Computed values

Crystal  Space group  Method  Volume [Å³/atom]  measured
Sc₅O₂  #15  DFT (r2SCAN)  16.7  -
silicon monoselenide  #36  vdW-DF-cx  23.9  -
Zr₃Tc₂Ga  #123  DFT (r2SCAN)  18.0  -
Mg2Si2AsP3  C2  DFT (r2SCAN)  21.4  -
SbSiTe3  R-3  r2SCAN+D4  32.8  -
ZnSc₂S₄ thiospinel  -  DFT (r2SCAN)  20.6  -
arsenic(V) sulfide  #43  r2SCAN+rVV10  27.4  -
Fe2TiO5  C2/c  DFT (r2SCAN)  10.4  volume = 10.43 Å³/atom (diffraction)
ZrNbHgC  #164  DFT (r2SCAN)  16.9  -
BaMnTeO₆  #149  DFT (r2SCAN)  14.6  -
Y₃Ni₄Ga₄  #71  DFT (r2SCAN)  17.0  -
cubic pyrochlore scandium pyrogermanate  -  PBE0  10.0  -